Calculated properties

Crystal & Symmetry & Method & Average volume per atom [Å^3/atom] & measured \\
\hline
B1 potassium iodide & - & PET-OMat-S (machine-learned potential) & 46.4 & volume = 44.09 Å³/atom (diffraction) \\
Ge2STe & Pmn21 & rev-vdW-DF2 & 24.7 & - \\
Cs3CdPb2F9 & No. 164 & DFT (PBEsol) & 20.7 & - \\
Sr2RuNbO6 & I4/m & MACE-MPA-0 (machine-learned potential) & 13.1 & - \\
rhombohedral LaAlO3 & R-3c & PET-OMat-S (machine-learned potential) & 11.1 & volume = 10.85 Å³/atom (diffraction) \\
nickel monoboride (NiB) & No. 62 & DFT (PBEsol) & 7.9 & NiB (Cmcm): volume = 8.02 Å³/atom (diffraction) \\
La3Te2S & No. 139 & PET-OMAD-S (machine-learned potential) & 30.0 & - \\
FeCoNi2B2 & Fmm2 & DFT (PBEsol) & 8.5 & - \\
CsSbO3 & Pm-3m & BLYP & 15.8 & - \\
Fe3Co2Ni3 & Pm & EAM (force field) & 11.2 & - \\
rutile ruthenium dioxide & - & DFT (PBEsol) & 10.3 & volume = 10.46 Å³/atom (diffraction) \\
SnSi2 & No. 139 & MACE-MPA-0 (machine-learned potential) & 19.8 & - \\